At the r2SCAN+D3(BJ) level, 2H-WSSe (space group P63mc) (at 1 GPa) shows a volume of 18.8 Å³ per atom.
At the PBEsol level, CuMnRbS2 (space group #119) (+1% biaxial strain in the (100) plane) shows a volume of 20.5 Å³ per atom.
At the LDA level, GeMgO2 (space group #129) shows a volume of 12.7 Å³ per atom.
According to PBEsol, Co8NbTi3 (space group #115) (-1% uniaxial strain along [110]) has a volume of 11.8 Å³ per atom.
At the r²SCAN level, HgO4S (space group #31) shows a volume of 12.8 Å³ per atom. In experiments on it, the volume is 12.59 Å³/atom (diffraction).
According to GFN1-xTB (tight binding), AsGa4P2Sb (space group #25) has a volume of 24.3 Å³ per atom.
According to PBEsol, 15R-ZnS (space group R3m) (-3.6% uniaxial strain along [11-20]) has a volume of 18.9 Å³ per atom. When unstrained ZnS (15-layer polytype, R3m) is measured, the volume is 19.85 Å³/atom (diffraction).
According to PBE+D3, hcp Cu (space group #194) has a volume of 11.3 Å³ per atom. As measured, Cu (Fm-3m) has a volume of 11.79 Å³/atom (293 K, diffraction).